Computed values

crystal	symmetry	case	theory	remark	result	observed
hexagonal PtGeSi	P-62m	pressurized to 3 GPa	GGA-PBEsol	-	density of states within about 0.2 eV of the Fermi level 0.426 states/eV per atom	-
trigonal In$_2$NAs	P3m1	(10-10)-plane biaxial strain: -1%	GGA-PBEsol	-	density of states within about 0.2 eV of the Fermi level 0.189 states/eV per atom; energy relative to the unstrained cell 1.720 meV/atom; mean in-plane stress, positive in tension -1.251 GPa	-
GaAl	C2/m	+1% biaxial strain in the (001) plane	GGA-PBEsol	doubtful: the k-mesh, or the interpolation on it, may be too coarse	density of states within about 0.2 eV of the Fermi level 0.383 states/eV per atom	-
trigonal Zr$_3$TaAl$_2$C$_2$	P3m1	-	PW91	-	density of states within about 0.2 eV of the Fermi level 0.364 states/eV per atom	-
trigonal TaReS$_2$Se$_2$	P3m1	-	r2SCAN+rVV10	-	density of states within about 0.2 eV of the Fermi level 0.572 states/eV per atom; spin polarisation near the Fermi level 21.35 %; largest spin moment on one atom 0.556 μB	-
tetragonal WReO$_6$	P4/mmm	-	GGA-PBE	-	density of states within about 0.2 eV of the Fermi level 0.172 states/eV per atom	-
orthorhombic WMoGe$_2$Si$_2$	Amm2	(001)-plane biaxial strain: +1%	r2SCAN meta-GGA	doubtful	density of states within about 0.2 eV of the Fermi level 0.092 states/eV per atom	-
tetragonal IrAl$_2$	P4/mmm	(001) in-plane biaxial strain of +3%, no out-of-plane cell relaxation	r2SCAN meta-GGA	-	density of states within about 0.2 eV of the Fermi level 0.280 states/eV per atom; mean Fermi velocity 9.268 10⁵ m/s	-
hexagonal tungsten carbide	P-6m2	(0001)-plane biaxial strain: -2%	r2SCAN meta-GGA	-	density of states within about 0.2 eV of the Fermi level 0.141 states/eV per atom	-
Ti4Si3Ge	P2/m	+1.5% uniaxial strain along [100]	DFT-LDA	-	density of states within about 0.2 eV of the Fermi level 0.550 states/eV per atom	-
tetragonal La$_2$Sc$_2$GeSi	I4mm	-	GGA-PBEsol	-	density of states within about 0.2 eV of the Fermi level 1.260 states/eV per atom	-
rhombohedral MgFeO$_3$	R-3	-	GGA-PBEsol	doubtful: the average over energy may be far from the value at the Fermi level itself, and can even change the other way	density of states within about 0.2 eV of the Fermi level 0.585 states/eV per atom	-
orthorhombic FeNi$_2$Sn$_3$	Cmmm	-	r2SCAN meta-GGA	-	density of states within about 0.2 eV of the Fermi level 0.541 states/eV per atom	-
monoclinic PdPtNi$_2$O$_4$	C2/m	(100) in-plane biaxial strain of +2.4%, no out-of-plane cell relaxation	GGA-PBE	-	density of states within about 0.2 eV of the Fermi level 0.685 states/eV per atom	-
CoMo	Pm-3m	-	GGA-PBEsol	not the ground state	density of states within about 0.2 eV of the Fermi level 1.671 states/eV per atom; spin polarisation near the Fermi level -27.62 %; elastic constant C11 158.0 GPa; elastic constant C12 297.8 GPa; elastic constant C44 111.8 GPa; largest spin moment on one atom 1.495 μB	-
rhombohedral NaTiO$_2$	R-3m	with the lattice vectors of NaScO$_2$	GGA-PBEsol	-	density of states within about 0.2 eV of the Fermi level 0.374 states/eV per atom; mean Fermi velocity 1.619 10⁵ m/s; spin polarisation near the Fermi level 90.94 %; largest spin moment on one atom 0.836 μB	-
1T-TaSe2	P-3m1	-1% biaxial strain in the (0001) plane	rev-vdW-DF2	-	density of states within about 0.2 eV of the Fermi level 0.495 states/eV per atom; mean Fermi velocity 5.611 10⁵ m/s; energy relative to the unstrained cell 2.183 meV/atom; mean in-plane stress, positive in tension -1.581 GPa	-
tetragonal Ni$_2$Co$_3$Al$_3$	P4mm	-	GGA-PBEsol	-	density of states within about 0.2 eV of the Fermi level 0.956 states/eV per atom; spin polarisation near the Fermi level -50.23 %; largest spin moment on one atom 1.221 μB	-
orthorhombic MnCoPdNi	Pmm2	(001)-plane biaxial strain: -3%	DFT-LDA	-	density of states within about 0.2 eV of the Fermi level 1.735 states/eV per atom; mean Fermi velocity 1.740 10⁵ m/s; spin polarisation near the Fermi level 3.39 %; largest spin moment on one atom 1.195 μB	-
BeGeSb2	P3m1	-	PBE+D3(BJ)	-	density of states within about 0.2 eV of the Fermi level 0.151 states/eV per atom; mean Fermi velocity 4.776 10⁵ m/s	-
hcp copper	-	-	r2SCAN meta-GGA	-	density of states within about 0.2 eV of the Fermi level 0.308 states/eV per atom; mean Fermi velocity 10.21 10⁵ m/s	-
tetragonal CaCoNiBi$_2$	I-4m2	-	r2SCAN meta-GGA	-	density of states within about 0.2 eV of the Fermi level 0.468 states/eV per atom; spin polarisation near the Fermi level -22.89 %; largest spin moment on one atom 1.487 μB	-
cubic Li$_2$PdIn	F-43m	pressurized to 5 GPa	DFT-LDA	-	density of states within about 0.2 eV of the Fermi level 0.342 states/eV per atom; mean Fermi velocity 9.376 10⁵ m/s	-
cubic Mn$_3$Ga	Pm-3n	-	revPBE	-	density of states within about 0.2 eV of the Fermi level 1.511 states/eV per atom; spin polarisation near the Fermi level 40.75 %; largest spin moment on one atom 0.855 μB	Mn3Ga (I4/mmm): ordered moment = 3 μB (powder, for Mn, neutron diffraction)
rhombohedral TiFe$_3$O$_6$	R3	-	DFT-LDA	-	density of states within about 0.2 eV of the Fermi level 0.514 states/eV per atom; spin polarisation near the Fermi level -67.15 %; largest spin moment on one atom 3.306 μB	-
hexagonal PbCdSe$_2$	P-6m2	with the lattice vectors of PbZnSe$_2$	r2SCAN meta-GGA	-	density of states within about 0.2 eV of the Fermi level 0.362 states/eV per atom	-
tetragonal AuTlTe$_2$	I-4m2	-	GGA-PBEsol	-	density of states within about 0.2 eV of the Fermi level 0.500 states/eV per atom; mean Fermi velocity 6.576 10⁵ m/s	-
CoNiSi	F-43m	-	DFT-LDA	-	density of states within about 0.2 eV of the Fermi level 1.338 states/eV per atom; mean Fermi velocity 2.357 10⁵ m/s; spin polarisation near the Fermi level -39.99 %; largest spin moment on one atom 0.499 μB	-
tetragonal neodymium cuprate	I4/mmm	-	r2SCAN meta-GGA	-	density of states within about 0.2 eV of the Fermi level 1.220 states/eV per atom; spin polarisation near the Fermi level 93.67 %; largest spin moment on one atom 2.618 μB	ordered moment = 1.3 μB (for Nd, 0.4 K, neutron diffraction)
SnZrS2Te2	-	sheet, +0.75% biaxial strain in its plane	rev-vdW-DF2	-	density of states within about 0.2 eV of the Fermi level 0.294 states/eV per atom; energy relative to the unstrained cell 1.053 meV/atom; mean in-plane stress, positive in tension 0.488 N/m	-
NbW	Cmmm	at 12 GPa	r2SCAN+SOC	doubtful: the k-mesh, or the interpolation on it, may be too coarse	density of states within about 0.2 eV of the Fermi level 0.579 states/eV per atom	-
rock-salt scandium monocarbide	-	-	GGA-PBEsol	-	density of states within about 0.2 eV of the Fermi level 0.680 states/eV per atom; mean Fermi velocity 5.822 10⁵ m/s; shear modulus (Hill average) 78.72 GPa; Young's modulus (Hill average) 203.5 GPa; elastic constant C11 330.9 GPa; elastic constant C12 80.06 GPa	-